α-quartz germanium dioxide; rigid-ion Morse (force field); single-crystal elastic constant C44: 19.66 GPa; Poisson's ratio from the Hill-averaged bulk and shear moduli: -0.149; aggregate compressional wave velocity V_P: 3.295 km/s; shear sound speed (polycrystalline): 2.477 km/s; θ_D^el: 310.2 K; vs lab value: C44 = 37 GPa (single crystal, Brillouin scattering), longitudinal speed of sound = 4.1 km/s (α-quartz, polycrystal), transverse speed of sound = 2.55 km/s (α-quartz, polycrystal); GeO2 (amorphous): Poisson's ratio = 0.192; GeO2 (tetragonal, P42/mnm): Debye temperature = 870 K
Ag4TeSe5 in I4/m, (110) surface, film 12.3 angstroms in thickness; rMS-RPBEl; WF: 4.7 eV
Al3BP2As2 in Pmm2, Te incorporated on the P sublattice (next to 4 Al), substituted fraction x = 1/18; r2SCAN meta-GGA; lattice parameter a: 3.783 angstrom; cell parameter along the b axis: 3.772 angstrom; c: 10.95 angstrom; mean distance between the dopant and its 4 nearest neighbours: 2.631 angstrom; atomic volume change ΔΩ/Ω_0: 1.052 %
Au3K2CsC6 in C2/m; r2SCAN meta-GGA; E_form: 0.1 eV atom⁻¹
Ge2Si3C3 in Pm, N incorporated on the C sublattice (site 1 of 3), substituted fraction x = 1/12; r2SCAN meta-GGA; substitutional energy: 0.4 eV
Pd6TeSe7 in Cm; HSE06+D3(BJ); density of states within about 0.4 eV of the Fermi energy: 0.333 states/eV per atom
InMg5 in Amm2, (100) surface, film 6.5 angstroms in thickness; HSE03; WF: 3.3 eV
CuPd2Ca2 in Immm, neutral Ca vacancy defect, supercell of 30 atoms; r2SCAN+SOC; density of states within about 0.4 eV of the Fermi energy: 0.342 states/eV per atom
Hf2Ge in I4/mcm, Pb incorporated on the Ge sublattice, substituted fraction x = 1/8; r2SCAN+SOC; density of states within about 0.4 eV of the Fermi energy: 0.391 states/eV per atom
dibarium trisilicate in P2_1/c, (100) surface, film 12.4 angstroms in thickness; GGA-PBEsol; calculated energy band gap: 4.1 eV
Zn2HgSeTe2 in P1, neutral Te vacancy defect (site 1 of 4), supercell of 24 atoms; PBEsol0; calculated max. energy gap near E_F: 1.607 eV; calculated highest occupied to lowest unoccupied eigenvalue gap: 1.607 eV
Ga2ZnGeO6 in P-3m1, neutral O vacancy defect (next to 3 Ga), 40-atom supercell, elemental reference states; DFT-LDA (remark: doubtful: it includes the strain energy of another functional's geometry); energy of formation: 4.7 eV
Ga2V2Nb, (001) slab, ~10 Å thick ({110} of the parent tetragonal lattice); HSE12s; density of states within about 0.2 eV of the Fermi energy: 0.405 states/eV per atom; spin polarization P close to the Fermi level: -2.71 %; maximum local spin moment: 2.345 Bohr magnetons
Sc6IrAg5 in Cmmm; HSE06 hybrid DFT; density of states within about 0.4 eV of the Fermi energy: 0.553 states/eV per atom
ε-iron, Ru substitutional, substituted fraction x = 1/36; GGA-PBEsol (remark: doubtful: the cells may be in different spin or electronic states, so their differences needn't come from the stated change); atomic volume change ΔΩ/Ω_0: 1.408 %
Mg2SeTe in R-3m, (11-20) surface, 12.1 Å film; HISS; EA: 3.6 eV
AlCuNi2 in I4/mmm, (100) surface, film 9.3 angstroms in thickness; mBEEF (remark: doubtful: it includes the strain energy of another functional's geometry); E_surf: 2.1 J/m²
GaInAu3Sb, (100) slab, slab thickness of about 8 Å, indexed in the ordered cell, In atoms nearest the surface replaced with Cd; GGA-PBEsol; average nearest-neighbor distance ⟨d_NN⟩: 2.672 angstrom; separation of the outermost nuclei along the surface normal: 6.189 angstrom; d_NN between a substituted site and the rest of the film: 2.728 angstrom
Mo3Ir in Pm-3n, La substituting for Mo, 1 in 24; r2SCAN meta-GGA; lattice parameter a: 5.009 angstrom; mean distance between the dopant and its 14 nearest neighbours: 3.010 angstrom; atomic volume change ΔΩ/Ω_0: 2.545 %
PtCs2H4 in P4_2/mnm, neutral interstitial Pt, 28-atom supercell, elemental reference states; r2SCAN meta-GGA; energy of formation: 1.4 eV
Hf5In3 in P4/mmm; BLYP; density of states within about 0.2 eV of the Fermi energy: 0.922 states/eV per atom
Zn2MgTe3 in Cc; optPBE-vdW; calculated energy band gap: 1.5 eV
Fe2LaKO6 in P4/mmm, neutral K antisite on the La site, 40-atom supercell, elemental reference states; GGA-PBEsol; energy of formation: 7.2 eV
HgCd2Se2Te in Cm, Sb incorporated on the Se sublattice (next to 2 Cd and 2 Hg), substituted fraction x = 1/12; DFT-LDA (remark: doubtful: it includes the strain energy of another functional's geometry); substitutional energy: 1.5 eV
Ge4Si3 in I-4m2, neutral interstitial H atom, 28-site supercell, μ_Si at the Si-rich limit; PET-OMAD-S (machine-learned potential); energy of formation: 1.3 eV
NiRb2Cl5 in I4mm; GGA-PBEsol; net magnetization: 0.1 μB/atom
ZrKF5 in Immm, (001) surface, film 13.7 angstroms in thickness; r2SCAN meta-GGA; calculated minimum direct band gap: 6.580 eV
SrLa3Au4 in P4/mmm, neutral La vacancy (site 1 of 3), 32-atom cell, from the pure elements; AM05 (remark: doubtful: it includes the strain energy of another functional's geometry); energy of formation: 2.1 eV
TiPd3La2Ge4 in P-4m2, neutral Pd vacancy defect (4-fold site), supercell of 30 atoms; r2SCAN meta-GGA; density of states within about 0.4 eV of the Fermi energy: 0.485 states/eV per atom
tungsten diphosphide in Cmc2_1, Zn incorporated on the W sublattice, substituted fraction x = 1/12; GGA-PBEsol; density of states within about 0.4 eV of the Fermi energy: 0.223 states/eV per atom
cubic potassium hexafluorogermanate, (110) surface, film 8.7 angstroms in thickness; HISS; calculated energy band gap: 9.6 eV
GaAl3Sb4 in Pm, neutral Al vacancy (site 1 of 3), 32-atom cell, from the pure elements; r2SCAN+rVV10; energy of formation: 2.9 eV